{"compound": "Ge5SSe2Te2", "space_group": "R3m", "method": "LDA", "formation energy [eV per atom]": -0.17}
{"compound": "NbNiGe", "space_group": "P-62m, No. 189", "method": "PET-OMat-S (machine-learned potential)", "bulk modulus [GPa]": 177}
{"compound": "Rb2K2SrCa3Sb4", "space_group": "Fmm2, No. 42", "method": "r²SCAN", "volume [Å³ per atom]": 41.5}
{"compound": "CsH2PO3S", "space_group": "Cm", "method": "MS0", "theoretical smallest direct gap [eV]": 5.389}
{"compound": "Sr4BrCl3I4", "space_group": "P1, No. 1", "method": "LDA", "remark": "doubtful: it includes the strain energy of another functional's geometry", "energy of mixing from SrBrI and SrClI in the C2/m structure [meV/atom]": 32.46}
{"compound": "HT-lithium cobalt oxide", "system": "+3.6% strain along the [1-100] axis, no transverse cell relaxation", "method": "r²SCAN", "mean distance to the nearest neighbour [Å]": 1.968, "shortest distance from Co to its first shell of neighbours [Å]": 1.925, "longest distance from Co to its first shell of neighbours [Å]": 1.945}
{"compound": "In3GaAlSb5", "space_group": "Cm, No. 8", "method": "r²SCAN", "density [g/cm³]": 5.342, "mean distance to the nearest neighbour [Å]": 2.719, "lattice constant a [Å]": 23.46, "lattice constant b [Å]": 4.519, "lattice constant c [Å]": 6.399, "β of the conventional cell [°]": 105.8}
{"compound": "LaAgO3", "space_group": "Ama2", "method": "HSE", "theoretical smallest direct gap [eV]": 2.837}
{"compound": "In2Al5As4P3", "space_group": "R3m", "method": "r²SCAN", "formation energy [eV per atom]": -0.56}
{"compound": "Mo3Ni", "space_group": "Pm-3n, No. 223", "system": "lattice parameters set to Ta3Ni values", "method": "r²SCAN", "lowest optical phonon at the zone centre (negative if imaginary) [cm⁻¹]": 82.42}
{"compound": "ScZrRh2", "space_group": "Fm-3m, No. 225", "method": "PET-OMAD-S (machine-learned potential)", "longitudinal speed of sound in a polycrystal [km/s]": 4.825, "transverse speed of sound in a polycrystal [km/s]": 1.926, "elastic Debye temperature [K]": 254.0}
{"compound": "HfGeO4 (hafnium germanate)", "space_group": "Pmmm, No. 47", "method": "GGA-PBEsol", "electron effective mass [electron masses]": 0.28}
{"compound": "IrPt2Al2", "space_group": "P-3m1, No. 164", "method": "HSE", "theoretical band gap [eV]": 0.00}
{"compound": "MgCuZnCdSe4", "space_group": "I-4, No. 82", "system": "at a pressure of 6 GPa", "method": "GGA-PBEsol", "lowest optical phonon at the zone centre (negative if imaginary) [cm⁻¹]": 40.44}
{"compound": "Ni2Cu", "space_group": "P-3m1, No. 164", "method": "HISS", "theoretical band gap [eV]": 0.00}
{"compound": "wurtzite aluminum nitride", "method": "r²SCAN", "lattice constant a [Å]": 3.105, "lattice constant c [Å]": 4.975, "density [g/cm³]": 3.277, "mean distance to the nearest neighbour [Å]": 1.887, "mean distance from Al to its 4 nearest neighbours [Å]": 1.890, "observed": "a = 3.11, c = 4.965 Å (cph), density 3.26 g/cm³ (point group 6mm)"}
{"compound": "Ba2PtAgN", "space_group": "P4/mmm", "method": "SevenNet-0 (machine-learned potential)", "elastic constant C44 [GPa]": 14.94, "Poisson's ratio (Hill average)": 0.351, "longitudinal speed of sound in a polycrystal [km/s]": 3.991, "transverse speed of sound in a polycrystal [km/s]": 1.913, "elastic Debye temperature [K]": 209.9}
{"compound": "La2CN2O2", "space_group": "P-3m1", "method": "r²SCAN", "remark": "without LO-TO splitting", "highest zone-center phonon [cm⁻¹]": 2096}
{"compound": "NaLaAuBi", "space_group": "F-43m, No. 216", "method": "r²SCAN", "lattice constant a [Å]": 7.625, "density [g/cm³]": 8.508, "mean distance to the nearest neighbour [Å]": 3.302}
{"compound": "InSbO2", "space_group": "P6_3/mmc, No. 194", "method": "SCAN", "volume [Å³ per atom]": 16.0}
{"compound": "Ruddlesden–Popper Sr4Ti3O10", "method": "r²SCAN", "theoretical smallest direct gap [eV]": 2.604}
{"compound": "YPd6Al", "space_group": "P4/mmm", "method": "r²SCAN+rVV10", "density of states within about 0.2 eV of the Fermi level [states/eV per atom]": 0.663}
{"compound": "KMgN3O6", "space_group": "R3", "method": "SevenNet-0 (machine-learned potential)", "remark": "without LO-TO splitting", "highest zone-center phonon [cm⁻¹]": 1381}
{"compound": "Sc4NO3", "space_group": "Pm-3m, No. 221", "method": "r²SCAN", "lattice constant a [Å]": 4.454, "density [g/cm³]": 4.545, "mean distance to the nearest neighbour [Å]": 2.227}
{"compound": "ZrNi2Si2", "space_group": "I4/mmm, No. 139", "system": "+1.2% (001) biaxial strain", "method": "HSE", "volume [Å³ per atom]": 13.6, "observed": "unstrained ZrNi2Si2 (I4/mmm): volume 13.61 Å³/atom (diffraction)"}
{"compound": "Na4Pt2S2TeSe", "space_group": "Cm, No. 8", "method": "r²SCAN", "formation energy [eV per atom]": -0.93}
{"compound": "Li3LaAs2", "space_group": "P-3m1, No. 164", "method": "SevenNet-l3i5 (machine-learned potential)", "volume [Å³ per atom]": 19.4}
{"compound": "Na2CdSiSeTe3", "space_group": "Cm, No. 8", "method": "SevenNet-l3i5 (machine-learned potential)", "bulk modulus [GPa]": 17}
{"compound": "In4NP2As", "space_group": "Pm, No. 6", "method": "GFN1-xTB (tight binding)", "highest zone-centre vibration of the computed cell [cm⁻¹]": 397.6}
{"compound": "NaCdAs", "space_group": "P-6m2", "method": "GGA-PBEsol", "theoretical band gap [eV]": 0.00}
{"compound": "HfAl7", "space_group": "Fm-3m, No. 225", "method": "PET-OMat-S (machine-learned potential)", "shear modulus (Hill average) [GPa]": 42.80, "Young's modulus (Hill average) [GPa]": 112.3, "elastic constant C11 [GPa]": 143.2, "elastic constant C12 [GPa]": 78.07, "elastic constant C44 [GPa]": 51.38, "Poisson's ratio (Hill average)": 0.312}
{"compound": "PdPt2Cu", "space_group": "P4/mmm, No. 123", "method": "r²SCAN", "density [g/cm³]": 16.25, "mean distance to the nearest neighbour [Å]": 2.725, "mean distance from Pd to its 12 nearest neighbours [Å]": 2.725, "mean distance from Pt to its 12 nearest neighbours [Å]": 2.725}